## cubic perovskite CsPbBr3, under +1.5% shear between [110] and [001]
PBEsol+D3(BJ) results
m_h* (harmonic average over directions): 0.146 m_e
lab value: unstrained CsPbBr3 (Pnma): hole mass 0.24 m_e (single crystal, angle-resolved photoelectron spectroscopy)

## Sr2HfZrO6 in P4/m
DFT-PBE results
m_h* (harmonic average over directions): 1.276 m_e

## BaCaOSe in P4/mmm, No. 123, pressurized to 4.5 GPa
DFT-PBE results
remark: doubtful
m_h* (harmonic average over directions): 1.023 m_e

## BaAlSiH in P3m1, No. 156, under biaxial strain of +1% in the (0001) plane
rSCAN results
m_h* (harmonic average over directions): 0.714 m_e